{"compound": "FeMnNb", "space_group": "Imma, orthorhombic", "method": "PET-OMat-S (machine-learned potential)", "remark": "without LO-TO splitting", "maximum zone-center phonon frequency (no LO-TO splitting) [cm⁻¹]": 319}
{"compound": "Ag₄Sr", "space_group": "I4/mmm, tetragonal", "system": "ε_biax = -1.6% in the (100) plane", "method": "r²SCAN", "cell volume per atom [Å³/atom]": 23.2}
{"compound": "ordered PbSe₀.₅Te₀.₅", "space_group": "P3̄m1, trigonal", "method": "r2SCAN50", "theoretical energy gap [eV]": 3.19, "measured": "PbSe0.5Te0.5 (alloy, Fm-3m): band gap = 0.3 eV (300 K, optical gap)"}
{"compound": "SiO₂", "space_group": "P2₁, monoclinic", "method": "PET-MAD-S 1.6 (machine-learned potential)", "cell volume per atom [Å³/atom]": 14.8, "measured": "SiO2 (P3221): volume = 13.03 Å³/atom (diffraction)"}
{"compound": "Al₃Cu₄Ta", "space_group": "P4/mmm, tetragonal", "method": "PET-OMat-S (machine-learned potential)", "cell volume per atom [Å³/atom]": 13.6}
{"compound": "Co4P4Se3S", "space_group": "R3", "method": "r²SCAN", "remark": "doubtful: two programs disagree under PBEsol", "electron effective mass m* [m_0]": 3.77}
{"compound": "GaIn₂Mg₃Ba₃", "space_group": "P6̄2m, hexagonal", "system": "+3% biaxial strain in (112̄0), no Poisson relaxation", "method": "HSE03", "electronic density of states near the Fermi level (within about 0.2 eV) [states/eV per atom]": 0.888, "E_strained − E_unstrained [meV per atom]": 10.44, "average in-plane stress (tensile positive) [GPa]": 1.588}
{"compound": "OsGaO4", "space_group": "P21/c", "system": "-0.5% biaxial strain in the (100) plane", "method": "PBEsol", "cell volume per atom [Å³/atom]": 10.4}
{"compound": "wurtzite-stannite HgCu₂GeS₄", "space_group": "Pmn2₁, orthorhombic", "system": "external pressure of 12 GPa", "method": "HSE06", "theoretical energy gap [eV]": 1.70, "measured": "HgCu2GeS4 (high-temperature orthorhombic, Pmn21) at ambient pressure: band gap = 1.6 eV"}
{"compound": "Na₂H₄InO₄F", "space_group": "P4/nmm, tetragonal", "method": "r²SCAN", "theoretical energy gap [eV]": 3.83}
{"compound": "LaY3Hf4O14", "space_group": "R-3m", "method": "PBEsol", "electron effective mass m* [m_0]": 0.65}
{"compound": "ordered Sn₀.₁₈₇₅Ge₀.₇₅Si₀.₀₆₂₅", "space_group": "R3m, rhombohedral", "method": "vdW-DF", "remark": "doubtful: it includes the strain energy of another functional's geometry", "formation energy [eV/atom]": 0.11}
{"compound": "Ag3AuIn8", "space_group": "Ibam", "method": "HSE06", "electronic density of states near the Fermi level (within about 0.4 eV) [states/eV per atom]": 0.316}
{"compound": "In₂Cu₂AgAu", "space_group": "P3m1, trigonal", "method": "PBEsol+SOC", "theoretical energy gap [eV]": 0.00}
{"compound": "SrTiH4", "space_group": "R-3m", "system": "at 2 GPa", "method": "vdW-DF3-opt2", "cell volume per atom [Å³/atom]": 10.2}
{"compound": "NaSnF2Br", "space_group": "P21/m", "system": "on the lattice of NaSnF2Cl", "method": "PBEsol", "theoretical smallest direct gap [eV]": 3.111}